First-principles data

compound & symmetry & system & experiment & functional & remark & result \\
\hline
tetragonal Ta₁₂Cu₃Ni & I4/mmm, tetragonal & - & - & MACE-MPA-0 (machine-learned potential) & without LO-TO splitting & maximum zone-center phonon frequency (no LO-TO splitting) 187 cm⁻¹ \\
monoclinic NbMo₄PtAl₂ & Pm, monoclinic & - & - & r2SCAN+SOC & - & density of electronic states g(E) within roughly 0.2 eV on either side of the Fermi level 0.592 states/eV per atom \\
rhombohedral Sc₄CoZnAlGa & R3m, rhombohedral & - & - & rev-vdW-DF2 & - & calculated energy gap 0.00 eV \\
tetragonal Fe₂PtNiN & P4/mmm, tetragonal & at a pressure of 10 GPa & - & PBEsol+SOC & - & magnetization M 1.20 μ_B/atom \\
wollastonite-type CaGeO₃ & - & +2.4% biaxial strain parallel to (001), zero out-of-plane strain & - & r2SCAN meta-GGA & doubtful & hole conductivity effective mass (directional harmonic mean) 6.500 m₀ \\
cubic IrPd₃ & Pm3̄m, cubic & - & - & DFT-LDA & - & average volume per atom 14.1 A^3/atom \\
Ca4Sb2S & I-42d & +1% biaxial strain in the (001) plane & - & SevenNet-0 (machine-learned potential) & - & total energy per atom referenced to zero strain 1.367 meV per atom; mean biaxial stress (tension positive) 0.745 GPa \\
rhombohedral K₂TaBiSe₆ & R3, rhombohedral & - & - & HSE06 hybrid DFT & doubtful: it includes the strain energy of another functional's geometry & E_form -0.59 eV/atom \\
monoclinic BeSn₂ZnTe₄ & C2/m, monoclinic & -2% equibiaxial strain in (001) & - & MACE-MPA-0 (machine-learned potential) & - & total energy per atom referenced to zero strain 4.585 meV per atom; mean biaxial stress (tension positive) -1.360 GPa \\
Co2Pt4AuCu & P4mm & +1.5% biaxial strain in the (110) plane & - & EAM (force field) & - & total energy per atom referenced to zero strain 3.342 meV per atom; mean biaxial stress (tension positive) 2.536 GPa \\
tetragonal Ni₄FeAl₅ & P4/mmm, tetragonal & - & - & DFT (PBEsol) & - & reflectivity at 589 nm 42.94 %; RI at 589 nm 2.182; extinction coefficient κ (λ = 589 nm) 2.274; RI at 193 nm 1.859; extinction coefficient κ (λ = 193 nm) 2.408 \\
trigonal NbWCo₁₀ & P312, trigonal & at a pressure of 4.5 GPa & - & DFT (PBEsol) & - & average volume per atom 10.9 A^3/atom \\
trigonal Cr₄HfSe₈ & P3̄m1, trigonal & - & - & r2SCAN meta-GGA & - & magnetization M 0.90 μ_B/atom \\
monoclinic Br & P2₁/c, monoclinic & - & - & DD-r2SCANH & - & calculated energy gap 2.07 eV \\
monoclinic Na₂NiPbO₄ & P2/m, monoclinic & - & - & DFT (PBEsol) & - & largest atomic spin magnetic moment 1.549 μB \\
orthorhombic Al₃W₃Mo₂ & Cmm2, orthorhombic & - & - & HSE06 hybrid DFT & - & density of electronic states g(E) within roughly 0.2 eV on either side of the Fermi level 0.344 states/eV per atom \\
cubic NbMn₄Co & F4̄3m, cubic & - & - & rev-vdW-DF2 & - & density of electronic states g(E) within roughly 0.2 eV on either side of the Fermi level 0.924 states/eV per atom; spin polarization P close to the Fermi level 3.04 %; largest atomic spin magnetic moment 0.234 μB \\
orthorhombic Al₂TiO₅ & Pnnm, orthorhombic & +2% equibiaxial strain in (010) & - & r2SCAN meta-GGA & - & average volume per atom 12.0 A^3/atom \\
tetragonal RuTiTaO₆ & P4₂nm, tetragonal & -1.5% equibiaxial strain in (001) & - & BEEF-vdW & - & density of electronic states g(E) within roughly 0.4 eV on either side of the Fermi level 0.335 states/eV per atom; spin polarization P close to the Fermi level -71.77 %; largest atomic spin magnetic moment 0.781 μB \\
tetragonal Nb₈Pb & I4/mmm, tetragonal & - & - & WC & - & density of electronic states g(E) within roughly 0.2 eV on either side of the Fermi level 1.151 states/eV per atom \\
monoclinic C₆HBr₂N₃O₆ & C2, monoclinic & - & - & HSE06+D3 & doubtful & CBM effective mass 4.01 m₀ \\
cubic Au₃Cu & Pm3̄m, cubic & -1% equibiaxial strain in (110) & unstrained Au3Cu (Pm-3m): volume = 15.58 Å³/atom (diffraction) & DFT (PBEsol) & - & average volume per atom 15.9 A^3/atom \\
triclinic CsH₅P₂O₈ & P1̄, triclinic & +1.5% equibiaxial strain in (100) & - & GW (G0W0@r2SCAN) & - & calculated lowest direct band-gap energy E_dir 8.891 eV \\
orthorhombic Fe₃Al₂Si₄ & Cmcm, orthorhombic & - & - & r2SCAN meta-GGA & - & E_form -0.25 eV/atom \\
MnPdTe & R3m & - & - & OFR2 & - & density of electronic states g(E) within roughly 0.4 eV on either side of the Fermi level 0.164 states/eV per atom; largest atomic spin magnetic moment 4.191 μB \\
trigonal Mn₂Ir₃Ge & P3̄m1, trigonal & at a pressure of 6 GPa & - & r2SCAN meta-GGA & - & C33 468.2 GPa; C44 97.01 GPa; largest atomic spin magnetic moment 3.809 μB; Poisson's ratio (Hill) 0.321; speed of sound (longitudinal, polycrystalline) 5.219 km s⁻¹; speed of sound (shear waves, polycrystal) 2.681 km s⁻¹ \\
tetragonal LiCu₈ & I4/mmm, tetragonal & - & - & r2SCAN+SOC & - & density of electronic states g(E) within roughly 0.2 eV on either side of the Fermi level 0.293 states/eV per atom \\
tetragonal Ag₉Au & P4/m, tetragonal & - & - & EAM (force field) & - & bulk modulus B 104 GPa \\
Mg2RuFeO6 & R3 & R3 order with 77% unlike pairs & - & HSE06 hybrid DFT & doubtful & calculated energy gap 1.93 eV \\
tetragonal Ag₅F₄Br & I4/m, tetragonal & - & - & LAK & - & calculated energy gap 0.54 eV \\
orthorhombic PdCu₄ & Immm, orthorhombic & - & - & DFT (PBEsol) & - & lowest zone-center optical phonon frequency (negative if imaginary) 100.3 cm⁻¹ \\
monoclinic ordered Ge₀.₁₂₅Si₀.₈₇₅ & Cm, monoclinic & -0.8% equibiaxial strain in (010) & - & MACE-MPA-0 (machine-learned potential) & - & average volume per atom 20.5 A^3/atom \\